Within PET-MAD, by classical dynamics, copper mercury zinc sulfide (Cu₆Hg₂Zn₃S₉) (I4̄m2) (element: Cu, temperature: 600, vacancies: 0) is found to have an activation energy of Cu's diffusion in the perfect crystal, in dynamics under a universal potential of 0.39 eV. Within r²SCAN+rVV10, BaOsO5 (P4) is found to have a magnetic moment of 0.0 μB/atom. rhodium thallium germanide (RhTlGe) (P4/nmm) (NSP calculation) was studied in r²SCAN+rVV10, where its density equals 9.32 g/cm³, its cohesive energy equals 4.28 eV/atom and its states at Fermi level equals 0.30 per eV per atom. In experiments on CuSe2 (Pnnm), the formation enthalpy is -43.1 kJ/mol (at 298 K, by calorimetry). marcasite-type CuSe₂ was studied in r2SCAN, where its formation energy equals -0.1 eV/atom. Si: silicon with 1 P added and 3 Si removed, in charge state −1, structure d1e729 was studied in r2SCAN, where its energy from the start equals -0.60 eV. Within PBEsol, SiO2: α-quartz with 1 Al and 1 H added, and 2 O and 1 Si removed, in charge state +2, structure 70ceec is found to have an energy from the start of -1.37 eV. a 1.5 µm layer of doped (1 × 10¹⁵/cm³) AlSb was studied in PBEsol, where its energy above the binaries equals 0.0 meV per atom. InSe with Cd impurities at 10^17.3 cm⁻³, grown at 650 °C under conditions corresponding to 0.67 on a scale from anion-poor (0) to anion-rich (1) was studied in r²SCAN, where its log10 of the holes per cm³ equals 17.19, its log10 of the compensating charge per cm³ equals 15.92, its log10 of the solubility per cm³ equals 18.27 and its supersaturation equals -0.230 eV. Cd(IO₃)₂ (C2/c) (gap: HSE06, wavelength: 589, thickness: 500) was studied in r²SCAN+rVV10, where its calculated Kane energy of the transition across the least direct gap equals 0.12 eV. Within r2SCAN, barium thorium ruthenium boride (BaThRu₄B₄) (F222) is found to have a volume of 15 Å³/atom. Within r2SCAN, strontium calcium nitride (SrCa₂N₂) (P3̄m1) is found to have a magnetic moment of 0.0 μB/atom. cesium platinum arsenide (Cs₂PtAs₂) (Cmcm) was studied in r2SCAN, where its formation energy equals -0.7 eV/atom. Within LDA, the (130) surface of Li-Sr-Pd compound LiSrPd₄ (Cmmm) is found to have a surface energy of 1.3 J/m2. Within r2SCAN, strontium rhodium boride (Sr₂Rh₅B₄) (Fmmm) is found to have a magnetic moment of 0.0 μB/atom. Within r2SCAN, potassium bismuth oxide (K₇Bi₉O₂₄) (Pm) is found to have a calculated band gap of 0.0 eV. Within r²SCAN+rVV10, the (105) surface of ThCr2Si2-type SrPd2Sb2 (I4/mmm) is found to have a surface energy of 0.8 J/m2. Within HSE06 defect energies in mass action, 4H-SiC, doped with 10^17.7 cm⁻³ Al, grown at 1500 °C with anion share 1 (remark: an upper limit) is found to have a log10 of the compensating charge per cm³ of 12. Within r2SCAN, CsCl-type RuSi (Pm-3m) is found to have a volume of 12 Å³/atom. Within DD-r²SCANH with spin-orbit coupling, InGeTaO₆ (P312) is found to have a calculated band gap of 5.4 eV. AcPt2Ge (Cmcm) was studied in LDA, where its calculated band gap equals 0.0 eV. Within HSE06, with the vacuum from r²SCAN+rVV10, the half-Heusler ZrIrAs(110) surface (F4̄3m) is found to have an ionisation energy by HSE06 of 4.20 eV and an electron affinity by HSE06 of 3.06 eV. lithium platinum aluminum silicide (LiPtAlSi) (F4̄3m) was studied in r2SCAN, where its volume equals 13 Å³/atom. The (210) surface of CsCl-type YTl (Pm-3m) was studied in PBE, where its surface energy equals 0.9 J/m2. Within r²SCAN+rVV10, the (111) surface of Pd3TlH (Pm-3m) is found to have a surface energy of 1.4 J/m2.